First-principles data

| Crystal | Symmetry | System | Functional | Mean atomic volume [Å3/atom] | experiment |
|---|---|---|---|---|---|
| Ti₄AlSiC₂ | P6̄m2, no. 187 | - | DFT-LDA | 12.8 | - |
| Zn4Te2SSe | Cm | - | PET-MAD-S 1.6 (machine-learned potential) | 24.7 | - |
| Hg2SnS2Te | I4/mmm | at 3 GPa | DFT (PBEsol) | 23.0 | - |
| RhCu7 | P-6m2 | at 10 GPa | MACE-MPA-0 (machine-learned potential) | 12.7 | - |
| ThSi2-type yttrium disilicide | I4₁/amd, no. 141 | +2.4% biaxial strain parallel to (001) | PET-OMat-S (machine-learned potential) | 19.3 | unstrained YSi2 (P6/mmm): volume 17.71 Å³/atom (diffraction) |
| Sb₃S₄ | R3̄m, no. 166 | - | DFT-LDA | 22.9 | - |
| chalcopyrite silver aluminium diselenide | I4̄2d, no. 122 | under uniaxial strain of -1.6% in the [110] direction | WC | 24.0 | unstrained AgAlSe2 (I-42d): volume 23.83 Å³/atom (diffraction) |
| ZnMn₂CrO₆ | R3, no. 146 | +1.5% biaxial strain parallel to (0001) | DFT (PBEsol) | 9.7 | - |
| PtSbS | P2₁3, no. 198 | - | vdW-DF2 | 23.5 | - |
| Ti₄Mo₃ | Cm, no. 8 | - | hybrid DFT (HSE06) | 16.0 | - |
| Ca2ZnSi | Fm-3m | - | PET-OMat-S (machine-learned potential) | 23.9 | - |
| Sn₃SeTe₂ | P3̄m1, no. 164 | ordered P3̄m1 structure with 17% unlike-atom pairs | DFT (PBEsol) | 29.2 | - |
| Mg2AgAu3Cu10 | Cm | - | DFT (r2SCAN) | 14.2 | - |
| IrAuS₄ | P2/m, no. 10 | +0.75% biaxial strain parallel to (001) | hybrid DFT (HSE06) | 19.1 | - |
| W₂MoS₂Se₂Te₂ | P3m1, no. 156 | - | r2SCAN+D3(BJ) | 21.7 | - |
| Sn3CuO4 | Amm2 | - | r2SCAN+rVV10 | 16.9 | - |